TiO2-II, temperature: 300, bands: hse06, carriers: holes, doping: 19
functional: AMSET (r2SCAN's bands fitted to HSE06's, without spin-orbit coupling)
Seebeck coefficient with 10¹⁹ holes per cm³ at 300 K by AMSET: 350 μV/K
peak power factor with holes at 300 K by AMSET: 26.2 μW/(cm K²)
peak power factor with holes at 300 K by AMSET along the best axis: 45.9 μW/(cm K²)
ratio of the best axis's peak power factor with holes at 300 K by AMSET to the worst axis's at that doping: 3.7
peak figure of merit with holes at 300 K for an assumed lattice: 0.57

B2O3 in Cm, (010) face
functional: r²SCAN
surface energy: 0.56 J/m²
measured: B2O3 (phase not stated): mean surface energy = 0.096 J/m² (solid)

Ti2N in Pbcn
functional: PBEsol
density: 5.08 g/cm³
energy above competing phases: 53 meV/atom
states at Fermi level: 0.79 per eV per atom
measured: Ti2N (P42/mnm): density = 4.913 g/cm³ (X-ray density)

Mg3B2O2 in P-3m1
functional: rev-vdW-DF2
net magnetic moment: 0.00 μB per atom

TiOS in P213
functional: r2SCAN+rVV10
bulk modulus: 158 GPa

fluorite-type Al2Cu, spin-orbit: if heavy
functional: r²SCAN
resistivity at 300 K of a square wire 8 nm wide in r2SCAN, with any correction for spin-orbit coupling: 12.6 μΩ cm

ScC in I-42d
functional: r²SCAN
shear modulus: 58 GPa
Young's modulus: 151 GPa

Tl4Cu6O5 in P31c
functional: r2SCAN+U
formation energy: -0.59 eV per atom

NiBaO3 in Pnma
functional: r²SCAN
formation energy: -1.96 eV per atom

Ti4FeZn3O12 in R3
functional: r²SCAN
bulk modulus: 195 GPa

Al3YO6 in C2/m
functional: r²SCAN
density: 4.04 g/cm³
energy above competing phases: 91 meV/atom
cohesive energy: 6.59 eV/atom

Hg4Pt in Im-3m
functional: r²SCAN
density: 13.38 g/cm³
energy above competing phases: -87 meV/atom
cohesive energy: 1.65 eV/atom
states at Fermi level: 0.21 per eV per atom

LiC6 in P6/mmm
functional: r2SCAN+rVV10, Reuss's bound at 300 K
Reuss bulk modulus at 300 K by r2SCAN: 61.9 GPa

NaAgIn2Se4 in P2/c
functional: r2SCAN+rVV10
net magnetic moment: 0.00 μB per atom

MgSi8C8 in P-3m1, temperature: 300
functional: Boltzmann equation in PET-MAD, on a structure that the potential relaxed and DFT didn't
share of the lattice thermal conductivity that is tunnelling between modes at 300 K by the Boltzmann equation in a learned potential: 0.25 %
share of the heat-carrying phonons' scattering that is by four-phonon collisions at 300 K by the Boltzmann equation in a learned potential: 3.1 %
free path beyond which half of the heat is carried at 300 K by the Boltzmann equation in a learned potential: 111.3 nm
lattice thermal conductivity along a at 300 K by the Boltzmann equation in a learned potential: 137.97 W/(m K)
lattice thermal conductivity along b at 300 K by the Boltzmann equation in a learned potential: 137.97 W/(m K)
lattice thermal conductivity along c at 300 K by the Boltzmann equation in a learned potential: 55.06 W/(m K)

Y8P6N in Fm-3m
functional: r²SCAN
shear modulus: 60 GPa
Young's modulus: 147 GPa

ordered Ge0.5Si0.5S2 in I-4
functional: r2SCAN+rVV10
volume: 22.5 Å³ per atom

Nb3Bi2Te5 in I-43m, (100) face
functional: r2SCAN+rVV10
work function: 4.57 eV

Sc5Cu9Se12 in Cm, temperature: 300
functional: r2SCAN+rVV10
lattice thermal conductivity in its best direction at 300 K by the Boltzmann equation in r2SCAN: 1.05 W/(m K)
mean lattice thermal conductivity with one isotope of each element at 300 K by the Boltzmann equation in r2SCAN: 0.98 W/(m K)
share of the heat-carrying phonons' scattering that is by four-phonon collisions at 300 K by the Boltzmann equation in r2SCAN: 21.5 %
free path beyond which half of the heat is carried at 300 K by the Boltzmann equation in r2SCAN: 20.2 nm
lattice thermal conductivity along a at 300 K by the Boltzmann equation in r2SCAN: 1.05 W/(m K)
lattice thermal conductivity along b at 300 K by the Boltzmann equation in r2SCAN: 0.99 W/(m K)

BiTeCl in P63mc
functional: HSE06
calculated least direct gap: 1.84 eV
measured: band gap = 0.7 eV (polar hexagonal layered, optical spectroscopy)

Mo9In2Ag2Se11 in C2/c
functional: HSE06
volume: 21.9 Å³ per atom

Na8LiC3N15 in P4/mmm
functional: r2SCAN, of the electrons alone, at long wavelengths
birefringence: 0.009
refractive index: 1.616

Al2GaNi2 in P-3m1
functional: PBEsol
phonon-limited resistivity at 300 K along the best direction: 4.94 μΩ cm
ratio of the highest to the lowest resistivity by direction: 1.63
phonon-limited resistivity at 77 K by Ziman's formula: 0.60 μΩ cm
rise of the phonon-limited resistivity with temperature at 300 K: 0.391 % per K
Drude lifetime of the electrons at 300 K: 29.2 fs
plasma energy in PBEsol: 5.44 eV

ordered NiIn0.5Ga0.5 in P63/mmc, spin-orbit: if heavy
functional: r²SCAN
phonon-limited resistivity at 300 K along the best direction: 5.95 μΩ cm
ratio of the highest to the lowest resistivity by direction: 1.83
phonon-limited resistivity at 77 K by Ziman's formula in r2SCAN, with any correction for spin-orbit coupling: 1.09 μΩ cm
rise of the phonon-limited resistivity with temperature at 300 K in r2SCAN, with any correction for spin-orbit coupling: 0.361 % per K
Drude lifetime of the electrons at 300 K in r2SCAN, with any correction for spin-orbit coupling: 20.7 fs
plasma energy in r2SCAN, with any correction for spin-orbit coupling: 5.80 eV